Computed values

According to rVV10, a two-dimensional (2D) nanosheet of V2MnBr6 (vanadium manganese bromide) (C2/m, monoclinic) (1 layer) (remark: not the ground state) has a conduction band minimum below the vacuum level of 4.45 eV.
According to HSE06, the (110) BaYNO surface (Pca21, orthorhombic) (10.9 Å film) has a conduction band minimum below the vacuum level of 0.85 eV.
At the LDA level, the (010) surface of GaAl3N2P2 (Cm) (5.2 Å film) shows a conduction band minimum below the vacuum level of 4.14 eV.
According to r2SCAN+D3(BJ), a two-dimensional (2D) nanosheet of Mo2S2SeTe (C2/m, monoclinic) (3 layers) (remark: doubtful) has a conduction band minimum below the vacuum level of 3.84 eV.
At the r2SCAN+D3(BJ)-ATM level, a (100)-oriented surface of Mg2CdZnO4 (magnesium cadmium zinc oxide) (I-42m, tetragonal) (4.7 Å film) shows a conduction band minimum below the vacuum level of 5.75 eV.
According to optPBE-vdW, the (100) surface of AlSb (P42/mnm) (18.7 Å film) has a conduction band minimum below the vacuum level of 4.85 eV. Measurements on AlSb (zincblende, F-43m) find an electron affinity of 3.64 eV (300 K).
According to MVS, a two-dimensional (2D) nanosheet of AsP3 (Cm, monoclinic) (2 layers) (remark: doubtful) has a conduction band minimum below the vacuum level of 4.65 eV.
According to HSE06, the (100) surface of CaMgSb2 (Pmmn) (4.4 Å film) has a conduction band minimum below the vacuum level of 3.69 eV.
According to HSE06, the (10-10) cadmium(II) oxide surface (P63/m, hexagonal) (12.3 Å film) has a conduction band minimum below the vacuum level of 4.63 eV.
At the r2SCAN level, a (010)-oriented surface of Y2ScGaN4 (yttrium scandium gallium nitride) (C2/m, monoclinic) (6.5 Å film) shows a conduction band minimum below the vacuum level of 1.80 eV.
At the HSEsol level, a (010)-oriented surface of Y2ScAlN4 (yttrium scandium aluminum nitride) (C2/m, monoclinic) (4.9 Å film) shows a conduction band minimum below the vacuum level of 2.36 eV.
At the TASK level, a (100)-oriented surface of SrYAgSe3 (strontium yttrium silver selenide) (P21/m, monoclinic) (8.0 Å film) shows a conduction band minimum below the vacuum level of 3.31 eV.
At the WC level, the (110) GaAlAsSb surface (Pmc21, orthorhombic) (14.4 Å film) shows a conduction band minimum below the vacuum level of 3.88 eV.
At the PBEsol level, the (11-20) Al5PAsSb3 surface (R3m, rhombohedral) (6.3 Å film) shows a conduction band minimum below the vacuum level of 5.05 eV.
At the HSEsol level, a (010)-oriented surface of CsLiCdO2 (cesium lithium cadmium oxide) (P-1, triclinic) (22.5 Å film) shows a conduction band minimum below the vacuum level of 1.78 eV.
At the HSE06+D3(BJ) level, a sheet of Mn2CoO6 (C2/m) (2 layers) (remark: not the ground state) shows a conduction band minimum below the vacuum level of 6.74 eV.
At the PBEsol level, a (010)-oriented surface of CdHgSe2 (cadmium mercury selenide) (Cm, monoclinic) (6.5 Å film) shows a conduction band minimum below the vacuum level of 4.39 eV.
At the HISS level, a two-dimensional (2D) nanosheet of InGaSe2 (indium gallium selenide) (Pmm2, orthorhombic) (2 layers) shows a conduction band minimum below the vacuum level of 3.96 eV.
At the rSCAN level, the (100) InAlAsSb surface (Pmn21, orthorhombic) (19.5 Å film) shows a conduction band minimum below the vacuum level of 3.94 eV.
According to LDA, the (100) barium thioaluminate surface (I422, tetragonal) (15.3 Å film) has a conduction band minimum below the vacuum level of 3.15 eV.
According to PBEsol, a (11-20)-oriented surface of CaY2Te3 (calcium yttrium telluride) (P-3m1, trigonal) (4.4 Å film) has a conduction band minimum below the vacuum level of 2.98 eV.
According to PBEsol, a (10-10)-oriented surface of KRhTe2 (potassium rhodium telluride) (P-3m1, trigonal) (10.6 Å film) has a conduction band minimum below the vacuum level of 3.81 eV.
According to EV93, the (11-20) surface of Tl3OAt (P63/mmc) (10.8 Å film) has a conduction band minimum below the vacuum level of 2.56 eV.
According to HSEsol, a (110) film of ZrTiO4 (about 7 Å thick ({100} on the underlying tetragonal axes)) has a conduction band minimum below the vacuum level of 4.42 eV.
At the SG4 level, the (100) surface of Rb4GaI5 (I4) (5.6 Å film) shows a conduction band minimum below the vacuum level of 2.06 eV.
According to r2SCAN+SOC, the (010) Sr2GaSbP surface (P21/m, monoclinic) (8.8 Å film) has a conduction band minimum below the vacuum level of 3.11 eV.
At the PBEsol level, the (100) strontium molybdate surface (Cmcm, orthorhombic) (11.4 Å film) shows a conduction band minimum below the vacuum level of 3.54 eV.
According to HSE12s, a two-dimensional (2D) nanosheet of Ca2MnBr6 (calcium manganese bromide) (C2/m, monoclinic) (2 layers) has a conduction band minimum below the vacuum level of 2.59 eV.
At the HSE06 level, a (001)-oriented surface of MgNiO3 (magnesium nickel oxide) (Pnma, orthorhombic) (4.9 Å film) shows a conduction band minimum below the vacuum level of 5.51 eV.
At the HSEsol level, a two-dimensional (2D) nanosheet of germanium monosulfide (P3m1, trigonal) (1 layer) (remark: doubtful) shows a conduction band minimum below the vacuum level of 3.94 eV. Experimentally, GeS (Pnma) has an electron affinity of 4.11 eV (photoemission ionisation energy minus band gap).
At the PBEsol level, a (101)-oriented surface of stishovite (silicon dioxide) (P42/mnm, tetragonal) (9.0 Å film) shows a conduction band minimum below the vacuum level of 3.20 eV. Experimentally, SiO2 (phase not stated) has an electron affinity of 0.9 eV.
At the r2SCAN+rVV10 level, the (001) antiferroelectric potassium cyanide surface (21.1 Å film) shows a conduction band minimum below the vacuum level of 1.61 eV.